DFT results

Ce<sub>2</sub>N<sub>2</sub>Se (P-3m1), (11-20)-oriented surface, 7.8 Å thick layer
functional: HSE
calculated electronic band gap: 2.18 eV

MnPd<sub>6</sub>Bi (P4/mmm), Ni<sub>Pd</sub> defect (next to 2 Bi, 2 Mn and 8 Pd), substitution level 1/24
functional: MACE-MPA-0 (machine-learned potential)
substitution energy: 0.65 eV

Ti<sub>8</sub>Nb<sub>2</sub>C<sub>7</sub>N (Cc), dopants far apart
functional: r²SCAN
minimum N–N separation: 5.334 angstrom

La<sub>8</sub>P<sub>4</sub>S<sub>3</sub> (C2/m)
functional: rev-vdW-DF2
remark: doubtful: it includes the strain energy of another functional's geometry
ΔE<sub>f</sub>: -1.82 eV atom⁻¹

MgSc<sub>3</sub>Ir<sub>2</sub> (P4/mmm)
functional: r²SCAN
a-axis lattice constant: 3.128 angstrom
unit cell dimension c: 11.89 angstrom
mass density: 7.759 g/cm^3
⟨d<sub>NN</sub>⟩: 2.815 angstrom
shortest interatomic distance d<sub>min</sub>: 2.741 angstrom

HfTa<sub>2</sub>MoC<sub>4</sub> (I-4m2), neutral V<sub>Mo</sub> defect, 32-site supercell, all Δμ = 0 relative to the elemental phases
functional: rMS-RPBEl
remark: doubtful: it includes the strain energy of another functional's geometry
E<sub>f</sub>: 2.91 eV

SrInAlGe<sub>2</sub> (P3m1), Tl<sub>Al</sub> defect, substitution level 1/9
functional: mBEEF
remark: doubtful: it includes the strain energy of another functional's geometry
substitution energy: 0.52 eV

Sc<sub>6</sub>In<sub>2</sub>N (Fm-3m), (1 1 1)-oriented surface, 20.6 Å thick layer
functional: HISS
electronic DOS in a window of about ±0.2 eV centered on the Fermi energy: 0.736 states/eV per atom

Co<sub>2</sub>Pd<sub>2</sub>Ni<sub>5</sub> (C2/m)
functional: EAM (force field)
bulk modulus B<sub>0</sub>: 160 GPa

TaSe<sub>2</sub> (R-3m), freestanding sheet, 1L nanosheet
functional: optB88-vdW
work function: 4.95 eV
experimental value: TaSe2 (P63/mmc): work function = 5.5 eV (film, 4 layers, in-situ ultraviolet photoemission)

HfFeIrGa (F-43m), (1 1 0)-oriented surface, 6.5 Å thick layer
functional: GGA-PBEsol
net spin moment: 0.35 μB per atom

Li<sub>2</sub>Nb<sub>2</sub>Se<sub>3</sub>S (P3m1)
functional: MACE-MPA-0 (machine-learned potential)
volume per atom: 17.8 Å^3/atom